With PET-OMAD-S+D3(BJ) (machine-learned potential), we obtain for ScInTe3 (No. 156) (remark: without LO-TO splitting) a highest phonon wavenumber at q = 0 (without LO–TO splitting) of 300 cm-1. Calculations on RbSrI3 (No. 62) with PBEsol yield a formation energy of -1.8 eV per atom. Calculations on chalcopyrite ZnGeAs2 (under biaxial strain of -1.5% in the (110) plane) with PBEsol yield a strain energy of 4.739 meV atom⁻¹ and a ⟨σ∥⟩ (tension positive) of -2.232 GPa. Calculations on La2FeAlO6 (P4/mmm) with PET-OMat-S (machine-learned potential) (remark: without LO-TO splitting) yield a highest phonon wavenumber at q = 0 (without LO–TO splitting) of 680 cm-1. Calculations on MoWO6 (No. 99) (uniaxial strain ∥ [100]: +3%) with PBEsol yield a length of lattice vector c of 3.959 Å, a volumetric mass density of 5.562 g cm⁻³, an average distance from each atom to its closest neighbor of 1.813 Å, a maximum first-shell bond length around oxygen of 1.906 Å and an average strain perpendicular to the loading direction of -1.081 %. Calculations on In2GaSb3 (No. 156) with PET-MAD-S 1.6 (machine-learned potential) yield a GH of 23.30 GPa, an E_VRH of 59.47 GPa, a C11 of 78.70 GPa, a C12 of 27.96 GPa, a C13 of 24.52 GPa and a C33 of 87.11 GPa. Calculations on NbMoN2 (No. 187) (at a pressure of 2.5 GPa) with rSCAN yield a density of states within about 0.2 eV of the Fermi energy of 0.385 states/eV per atom. Calculations on VSeTe (No. 187) (P-6m2 configuration, 30% heteroatomic pairs) with PBE+D3(BJ) yield a cell parameter a of 3.405 Å, a length of lattice vector c of 12.73 Å, a volumetric mass density of 6.689 g cm⁻³ and an average distance from each atom to its closest neighbor of 2.583 Å. Calculations on Ti3InN4 (No. 221) with PBE yield a lowest ω_opt(Γ) (< 0 if imaginary) of 127.0 cm-1. With PBE, we obtain for Ag8Cu7Al (No. 156) (uniaxial strain ∥ [11-20]: -0.75%) a strain energy of 0.243 meV atom⁻¹ and a uniaxial tensile stress (negative in compression) of -0.621 GPa. With optB88-vdW, we obtain for Li2CuCl3 (P-3m1) a volume of 17 A^3/atom. With PBEsol, we obtain for SmFe2Pb2 (No. 139) a formation energy of 0.2 eV per atom. Calculations on RuB2 (Pmmn) (+1.6% biaxial strain in the (001) plane) with PBEsol yield a volume of 9 A^3/atom. In experiments on unstrained RuB2 (Pmmn), the volume is 8.97 Å³/atom (diffraction). With LDA, we obtain for AlVAs2I2 (No. 38) (uniaxial strain ∥ [100]: +3%) a net magnetic moment μ of 0.0 μB/atom. Calculations on Cd2SeS (No. 115) (uniaxial [100] strain of +2%, laterally clamped) with PBE+D3(BJ) yield an electron effective mass of 0.09 m₀. With r2SCAN+rVV10, we obtain for 6H-SiC (remark: doubtful: it includes the strain energy of another functional's geometry) a formation energy of -0.4 eV per atom. Experimentally, SiC (P63mc) has a formation enthalpy of -65.2 kJ/mol (6H, 298 K). Calculations on hexagonal MnTe (ferromagnetic) with r2SCAN (remark: doubtful: it includes the strain energy of another functional's geometry) yield a formation energy of -0.4 eV per atom. Experimentally, MnTe (P63/mmc) has a formation enthalpy of -26.6 kcal/mol (298 K, calorimetry). Calculations on AlB3N4 (P3m1) with r2SCAN+D4 yield a reciprocal of the direction-averaged inverse hole effective mass of 0.948 m₀. With PBE, we obtain for rutile GeO2 (No. 136) (under biaxial strain of +1.6% in the (001) plane) a calculated band-gap energy of 1.9 eV. Experimentally, unstrained GeO2 (rutile, P42/mnm) has a band gap of 4.68 eV. Calculations on Al2SeS (P-6m2) with PBE+D3(BJ) yield a volume of 23 A^3/atom. Calculations on TiAl2 (Cmmm) (+0.75% uniaxial strain along [001]) with PBEsol yield a volume of 16 A^3/atom. Measurements on unstrained TiAl2 (Cmmm) find a volume of 16.09 Å³/atom (diffraction). With PW91, we obtain for awaruite (Ni3Fe) a net magnetic moment μ of 1.2 μB/atom. In experiments on Ni3Fe (Pm-3m), the saturation moment per atom is 1.2 μB (Cu3Au type, ordered, approximate). With PW91, we obtain for a two-dimensional structure of MoSe2 a calculated band-gap energy of 1.4 eV. With PBEsol, we obtain for Ga2AlSbAs2 (No. 44) a volume of 25 A^3/atom.